Simulation summary

r2SCAN run on LuCu5 (space group P6/mmm) finished: ΔEf = -0.18 eV per atom; vs observed: LuCu5 (F-43m): formation enthalpy = -112.8 kJ/mol (powder, direct synthesis calorimetry)
r2SCAN run on CsSnI2Br (space group Pmmm), started as P21/m finished: ΔEf = -1.25 eV per atom